BEEF-vdW gives Hg substituting for Li (site 3 of 4) in Li4CuCl5 in R3m (1 in 16) (remark: doubtful: the moment doesn't fit the electron count, so bands are partly filled on this k-mesh) a calculated widest DOS gap near the Fermi level E$_{F}$ of 2.018 eV and a calculated highest occupied to lowest unoccupied eigenvalue gap of 0.000 eV. HSE predicts that Bi substituting for Se (site 3 of 3) in Cd5ZnS3Se3 in R3 (1 in 12) (remark: doubtful) has a calculated widest DOS gap near the Fermi level E$_{F}$ of 0.518 eV and a calculated highest occupied to lowest unoccupied eigenvalue gap of 0.518 eV. HSE gives neutral $\mathrm{V_{Cs}}$ (site 1 of 2) in Cs$_{2}$Sn$_{2}$O$_{3}$ in R$\bar{3}$m, rhombohedral (28-atom supercell) a calculated widest DOS gap near the Fermi level E$_{F}$ of 1.754 eV and a calculated highest occupied to lowest unoccupied eigenvalue gap of 0.000 eV. r²SCAN predicts that beta-AgGaO$_{2}$ has a calculated widest DOS gap near the Fermi level E$_{F}$ of 0.714 eV and a calculated highest occupied to lowest unoccupied eigenvalue gap of 0.714 eV. Experiment gives it a band gap of 2.18 eV (β, cristobalite structure). evGW0@r²SCAN gives $\mathrm{B_{C}}$ (2-fold site) in K$_{3}$CuC$_{4}$N$_{4}$ in R3c, rhombohedral (1 out of 8) a calculated widest DOS gap near the Fermi level E$_{F}$ of 3.479 eV and a calculated highest occupied to lowest unoccupied eigenvalue gap of 3.352 eV. GAM predicts that GeHfO3 in R3m has a calculated widest DOS gap near the Fermi level E$_{F}$ of 3.698 eV and a calculated highest occupied to lowest unoccupied eigenvalue gap of 3.698 eV. HSE predicts that $\mathrm{Ni_{Si}}$ (site 1 of 2) in 9R-BaSiO$_{3}$ (dopant: Ni, 8.33%) has a calculated widest DOS gap near the Fermi level E$_{F}$ of 3.079 eV and a calculated highest occupied to lowest unoccupied eigenvalue gap of 3.079 eV. HSE06+D3(BJ) predicts that $\mathrm{P_{Bi}}$ (3-fold site) in smirnite (Bi$_{2}$TeO$_{5}$) (1 out of 8) has a calculated widest DOS gap near the Fermi level E$_{F}$ of 2.444 eV and a calculated highest occupied to lowest unoccupied eigenvalue gap of 2.444 eV. In the lab, undoped Bi2TeO5 (Aem2) shows a band gap of 3.21 eV. DD-r²SCANH gives $\mathrm{In_{Cu}}$ in 2H-ScCuO$_{2}$ (1 out of 8) a calculated widest DOS gap near the Fermi level E$_{F}$ of 1.939 eV and a calculated highest occupied to lowest unoccupied eigenvalue gap of 1.939 eV. As measured, undoped ScCuO2 (phase not stated) has an optical gap of 3.3 eV. HSE gives $\mathrm{C_{Sn}}$ (site 4 of 6) in SiSn in Pmm2, orthorhombic (dopant: C, 4.17%) a calculated widest DOS gap near the Fermi level E$_{F}$ of 0.267 eV and a calculated highest occupied to lowest unoccupied eigenvalue gap of 0.267 eV. HSE predicts that neutral $\mathrm{V_{O}}$ in AuOCl in R$\bar{3}$, rhombohedral (36-atom supercell) has a calculated widest DOS gap near the Fermi level E$_{F}$ of 1.541 eV and a calculated highest occupied to lowest unoccupied eigenvalue gap of 1.541 eV. MS-PBEl gives neutral $\mathrm{Hf_{i}}$ in HfZrS$_{2}$Se$_{2}$ in P2/m, monoclinic (24-atom supercell) a calculated widest DOS gap near the Fermi level E$_{F}$ of 0.325 eV and a calculated highest occupied to lowest unoccupied eigenvalue gap of 0.000 eV.